DFT results

We ran SevenNet-0 (machine-learned potential) on mercury telluride (space group P42/mnm, no. 136) (+0.5% (001) biaxial strain) (remark: without LO-TO splitting) and found that its ω_max(Γ) is 125 cm-1. When HgTe (zinc blende, F-43m) is measured, the highest zone-centre phonon is 116 cm⁻¹ (film, 1.5 K, resonant Raman scattering).

When germanium dioxide (space group P-3m1, no. 164) is calculated with LDA (remark: without LO-TO splitting), the ω_max(Γ) is 601 cm-1. In the lab, GeO2 (rutile-type, P42/mnm) shows a highest zone-centre phonon of 873 cm⁻¹ (300 K, micro-Raman spectroscopy).

We ran HSE06 on ZrGa2In (space group P4/mmm, no. 123) (remark: without LO-TO splitting) and found that its ω_max(Γ) is 205 cm-1.

When Pb2MgS3 (space group P-3m1, no. 164) is calculated with HSE06 (remark: without LO-TO splitting), the ω_max(Γ) is 287 cm-1.